DFT results

Crystal  Symmetry  System  Theory  Result  experimental value
SnS2  I4_1/amd  sulfur-site bromine (Br_{S}), site fraction 1/16  PBE  theoretical largest spacing between adjacent energy levels near the Fermi level 1.049 eV; theoretical E_LUMO − E_HOMO 0.000 eV  undoped SnS2 (2H, P-3m1): band gap = 2.2 eV (indirect)
YGa4AlN6  Cm  -  r2SCAN  theoretical largest spacing between adjacent energy levels near the Fermi level 2.598 eV; theoretical E_LUMO − E_HOMO 2.598 eV  -
Ta3NbO10  Pm  -  r2SCANh  theoretical largest spacing between adjacent energy levels near the Fermi level 3.308 eV; theoretical E_LUMO − E_HOMO 3.308 eV  -
HfZrSi2O8  I-4m2  neutral vacancy on the silicon sublattice (V_{Si}) (site 2 of 2), 36-site supercell  PBE  theoretical largest spacing between adjacent energy levels near the Fermi level 3.676 eV; theoretical E_LUMO − E_HOMO 0.000 eV  -
GeSi7  C2/m  silicon-site indium (In_{Si}) (site 5 of 5), 7.14% In substitution  PBEsol  theoretical largest spacing between adjacent energy levels near the Fermi level 0.262 eV; theoretical E_LUMO − E_HOMO 0.000 eV  -
monoclinic HfO2  -  neutral vacancy on the oxygen sublattice (V_{O}) (3-fold site), 24-site supercell  AM05  theoretical largest spacing between adjacent energy levels near the Fermi level 2.720 eV; theoretical E_LUMO − E_HOMO 0.938 eV  undoped HfO2 (monoclinic, P21/c): band gap = 6.0 eV (approximate)
BaSrTi2O6  R3m  titanium-site tin (Sn_{Ti}) (site 1 of 2), site fraction 1/6  optB88-vdW  theoretical largest spacing between adjacent energy levels near the Fermi level 2.103 eV; theoretical E_LUMO − E_HOMO 2.103 eV  Ba0.5Sr0.5TiO3 (alloy, Pm-3m): optical gap = 3.05 eV (film, spin-coated at 5500 rpm on Si(100), annealed 850 C, reflectance Tauc plot)
InGaMgO4  R3m  indium-site cadmium (Cd_{In}), site fraction 1/4  r2SCAN+rVV10  theoretical largest spacing between adjacent energy levels near the Fermi level 2.210 eV; theoretical E_LUMO − E_HOMO 0.000 eV  -
Al3BN4  P-42m  neutral aluminum-on-boron antisite (Al_{B}), biaxial ε∥ = +2.4% on (001), 32 atoms/cell  HSE06@PBE  theoretical largest spacing between adjacent energy levels near the Fermi level 4.245 eV; theoretical E_LUMO − E_HOMO 4.245 eV  -
LiGaSiO4  C2/m  -  HSE06@PBE  theoretical largest spacing between adjacent energy levels near the Fermi level 5.446 eV; theoretical E_LUMO − E_HOMO 5.446 eV  -
BN  F-43m  neutral vacancy on the nitrogen sublattice (V_{N}), 32-site supercell  HSE06  theoretical largest spacing between adjacent energy levels near the Fermi level 4.029 eV; theoretical E_LUMO − E_HOMO 0.000 eV; total magnetic moment per cell 1 μ_B; maximum site-projected spin moment 0.065 μ_B  undoped BN (zincblende, F-43m): band gap = 6.4 eV (300 K)
AlGaP2Se8  C2  -  r2SCAN0  theoretical largest spacing between adjacent energy levels near the Fermi level 2.644 eV; theoretical E_LUMO − E_HOMO 2.644 eV  -
W2S3Se  P3m1  neutral Se vacancy, 24-atom cell  B3LYP  theoretical largest spacing between adjacent energy levels near the Fermi level 1.480 eV; theoretical E_LUMO − E_HOMO 1.480 eV  -
2H-CuScO2  P6_3/mmc  -  B3LYP  theoretical largest spacing between adjacent energy levels near the Fermi level 4.211 eV; theoretical E_LUMO − E_HOMO 4.211 eV  CuScO2 (phase not stated): band gap = 3.5 eV
In2GaAs3  Cm  -  HSE06  theoretical largest spacing between adjacent energy levels near the Fermi level 0.688 eV; theoretical E_LUMO − E_HOMO 0.688 eV  -
ZrHfO4  P-4m2  neutral Hf-on-Zr antisite, 48-atom cell  PBE0@PBE  theoretical largest spacing between adjacent energy levels near the Fermi level 7.013 eV; theoretical E_LUMO − E_HOMO 7.013 eV  -
MgSiN2  P3m1  -  HSE06  theoretical largest spacing between adjacent energy levels near the Fermi level 2.753 eV; theoretical E_LUMO − E_HOMO 2.753 eV  MgSiN2 (wurtzite-type superstructure, orthorhombic, Pna21): band gap = 5.6 eV (powder, X-ray absorption and emission spectroscopy)
InGaAl2O6  R3  aluminum-site cadmium (Cd_{Al}) (site 2 of 2), site fraction 1/8  PBE  theoretical largest spacing between adjacent energy levels near the Fermi level 2.159 eV; theoretical E_LUMO − E_HOMO 0.000 eV  -
Al4BAs5  Cm  -  MS2  theoretical largest spacing between adjacent energy levels near the Fermi level 0.905 eV; theoretical E_LUMO − E_HOMO 0.905 eV  -
W2SSe2Te  P3m1  neutral Te vacancy, 24-atom cell  HSE06@PBE  theoretical largest spacing between adjacent energy levels near the Fermi level 1.043 eV; theoretical E_LUMO − E_HOMO 1.043 eV  -
Mg3CdZn2O6  P3m1  -  HSE06+D3(BJ)  theoretical largest spacing between adjacent energy levels near the Fermi level 2.470 eV; theoretical E_LUMO − E_HOMO 2.470 eV  -
In2SeS  P-3m1  neutral S-on-Se antisite, under -1.5% of biaxial strain in the (0001) plane, 32-atom cell  PBE+D3(BJ)  theoretical largest spacing between adjacent energy levels near the Fermi level 0.827 eV; theoretical E_LUMO − E_HOMO 0.827 eV  -
Sc2InN3  P-3m1  -  r2SCAN  theoretical largest spacing between adjacent energy levels near the Fermi level 0.856 eV; theoretical E_LUMO − E_HOMO 0.856 eV  -
Mg2CdZn3S6  P3m1  neutral vacancy on the sulfur sublattice (V_{S}) (site 6 of 6), 36-site supercell  PBE0@PBE  theoretical largest spacing between adjacent energy levels near the Fermi level 3.093 eV; theoretical E_LUMO − E_HOMO 3.093 eV  -